DFT results

We ran HSEsol on GaGe2SbSe5 (P3m1) and found that its theoretical direct band gap is 0.565 eV.
When BiLiCs2Br6 (P4/mmm) is calculated with DFT (PBE), the cell volume per atom is 38.7 Å3/atom.
When an isolated sheet of KI (fixed TlI cell) is calculated with HSE06@PBE, the conduction band minimum below the vacuum level is 1.50 eV.
We ran PBE+D3(BJ) on SnMgO2 (P4mm) (at 2 GPa) and found that its theoretical direct band gap is 1.790 eV.
When η2-CuAl (C2/m) is calculated with EAM (force field), the cell volume per atom is 13.4 Å3/atom. In experiments on it, the volume is 14.03 Å³/atom (diffraction).
We ran DFT (PBEsol) on Ga3B3N5As (Cm) and found that its unit-cell parameter a is 13.07 Å, its lattice parameter b is 2.974 Å, its lattice parameter c is 7.093 Å, its ρ_calc is 4.796 g/cm3, its mean nearest-neighbour distance is 1.643 Å and its angle β between the conventional lattice vectors a and c is 103.9 deg.
We ran DFT (PBE) on MnPd2Sb (Fm-3m) (on the lattice of MnCo2Sb) and found that its theoretical band gap is 0.00 eV.
We ran DFT (PBE) on rutile GeO2 (remark: doubtful: it includes the strain energy of another functional's geometry) and found that its formation energy is -1.58 eV atom⁻¹. In the lab, GeO2 (P42/mnm) shows a formation enthalpy of -580.1 kJ/mol, or -2.004 eV/atom (298.15 K).
When CdSc2Te4 (I-4) (-4.5% uniaxial strain along [001]) is calculated with r2SCAN meta-GGA, the electron effective mass is 0.58 m_e.
When Al2BaB2O7 (R32) (under biaxial strain of +3% in the (0001) plane) is calculated with DFT (PBEsol), the unit-cell parameter a is 5.167 Å, the lattice parameter c is 23.75 Å, the ρ_calc is 2.947 g/cm3, the mean nearest-neighbour distance is 1.580 Å, the minimum first-shell distance around O is 1.384 Å and the longest O–neighbour distance in the first coordination sphere is 1.686 Å. As measured, unstrained Al2BaB2O7 (R32) has a = 5.001, c = 24.378 Å.
We ran rev-vdW-DF2 on 1T-WS2 and found that its cell volume per atom is 17.8 Å3/atom. Experimentally, WS2 (R3m) has a volume of 17.74 Å³/atom (diffraction).
When ZnCuNI (R3m) is calculated with DFT (PBE), the mean density of states in a window of roughly ±0.2 eV centred on EF is 0.856 states/eV per atom and the mean carrier speed at the Fermi energy is 2.666 10⁵ m/s.
We ran GFN1-xTB (tight binding) on In2PAs (Ama2) and found that its bulk modulus is 60 GPa.
When PbAl13Co2 (Amm2) is calculated with PET-OMat-S (machine-learned potential), the formation energy is 0.07 eV atom⁻¹.
When an isolated sheet of ZrBr2 (fixed ZrI2 cell) is calculated with HSE06@PBE, the valence band maximum below the vacuum level is 4.33 eV.
When Pd3Ge (Fm-3m) (at 15 GPa) is calculated with rVV10, the mean density of states in a window of roughly ±0.2 eV centred on EF is 0.463 states/eV per atom and the mean carrier speed at the Fermi energy is 7.238 10⁵ m/s.
When wurtzite GaAs (P63mc) is calculated with Tersoff (force field), the isotropic shear modulus μ (Hill approximation) is 39.21 GPa, the E_VRH is 99.89 GPa and the energy relative to zinc blende is 0.00 meV per atom. When GaAs (F-43m) is measured, the shear modulus is 47 GPa (polycrystal, 298 K) and the Young's modulus is 116 GPa.
When Ni (Fm-3m) (spins ferromagnetic) is calculated with RPBE, the cell volume per atom is 11.2 Å3/atom. In experiments on Ni (Fm-3m), the volume is 10.94 Å³/atom (diffraction).
We ran DFT-LDA on a sheet of ZrS2 (+1% uniaxial strain along a shortest lattice vector) and found that its valence band maximum below the vacuum level is 6.48 eV.
When Al2CoRu (P4/mmm) (under biaxial strain of -1.6% in the (001) plane) is calculated with DFT-LDA, the mean density of states in a window of roughly ±0.2 eV centred on EF is 0.553 states/eV per atom and the mean carrier speed at the Fermi energy is 4.000 10⁵ m/s.
We ran PBEsol0 on TiHfPb2O6 (P4/mmm) (initial space group P4/mmm) and found that its theoretical band gap is 3.50 eV.
We ran DFT (PBEsol) on cubic perovskite MgCsF3 and found that its formation energy is -3.21 eV atom⁻¹.
When InP (P63/mmc) is calculated with RPBE, the cell volume per atom is 22.1 Å3/atom. In the lab, InP (F-43m) shows a volume of 25.41 Å³/atom (diffraction).
We ran DFT (PBEsol) on GaAl6N7 (R3m) (at 5 GPa) and found that its cell volume per atom is 10.4 Å3/atom.